formula; space group; system; lab value; theory; result
HfPtSi; Pnma; -; a = 6.549, b = 3.883, c = 7.506 Å (powder XRD, on the paper's own axes); r²SCAN; "unit cell dimension a 6.562 Å; lattice parameter b 3.882 Å; unit-cell edge length c 7.518 Å"
monoclinic Zr8CN7; C2/m; -; -; PBEsol; D(E) averaged from about 0.4 eV below to about 0.4 eV above E_F 0.304 states/eV per atom
tetragonal intermetallic CoAl3 (110); P4/mmm; 5.8-Å-thick slab; -; PBE; "average nearest-neighbor distance 2.525 Å; film thickness (nucleus to nucleus) 4.060 Å; minimum nearest-neighbour distance 2.410 Å"
In4Sb3As; P3m1; Al substituting for In (site 4 of 4), 1 in 16; -; PBEsol; D(E) averaged from about 0.4 eV below to about 0.4 eV above E_F 0.052 states/eV per atom
orthorhombic Al2NP; C222; Se_P center, +0.8% biaxial strain in the (110) plane (indexed on the ordered cell), 1 in 8; -; PBE; "unit cell dimension a 4.934 Å; lattice parameter b 4.993 Å; unit-cell edge length c 4.954 Å; average bond length at the dopant site (4 nearest neighbors) 2.435 Å; ΔV/V (per-atom volumes) 0.331 %"
cubic zinc copper rhodium oxide (ZnCuRh4O8); F-43m; -; -; PBE; D(E) averaged from about 0.4 eV below to about 0.4 eV above E_F 0.384 states/eV per atom
monoclinic ruthenium nickel silicide (RuNiSi2); P2_1; -; -; r²SCAN; "unit cell dimension a 4.559 Å; lattice parameter b 4.611 Å; unit-cell edge length c 4.565 Å; β (conventional cell) 90.06 deg"
trigonal magnesium cadmium zinc oxide (MgCdZnO3); P3m1; -; -; LDA; electron effective mass 0.18 mₑ